Computed values

Y2NiPdSi [Imm2]
functional: v2-sregTM
density of states within about 0.2 eV of the Fermi energy: 0.728 states/eV per atom

TlCaSbCl6 [P312]
functional: B3PW91
calculated band-gap energy: 4.39 eV

C6H18BGaO [P21/c]
functional: r2SCAN+D3(BJ)-ATM
remark: doubtful: the cell isn't fully relaxed
volume: 8.5 Å3/atom
expt.: volume 9.26 Å³/atom (190 K, diffraction)

TiCoSi [P-62m], under biaxial strain of -1.5% in the (10-10) plane
functional: r²SCAN
c-axis lattice parameter: 3.649 angstrom
crystallographic density Dx: 5.978 g/cm^3
average nearest-neighbour interatomic distance: 2.378 angstrom
shortest Ti–neighbor distance in the first coordination shell: 2.532 angstrom
maximum distance from Ti to its first-shell neighbors: 3.099 angstrom
(10-10) out-of-plane strain: 1.190 %

W2MoRh [R-3m]
functional: GGA-PBEsol
enthalpy of formation: 0.22 eV atom⁻¹

SnPb2TeO4Br2 [Amm2]
functional: GGA-PBEsol
directionally averaged hole effective mass (harmonic mean): 0.951 mₑ

Li3AuZn [C2/c]
functional: r²SCAN
density of states within about 0.2 eV of the Fermi energy: 0.295 states/eV per atom

Pd5Cu3 [P4/mmm]
functional: PBEsol+SOC
density of states within about 0.2 eV of the Fermi energy: 1.104 states/eV per atom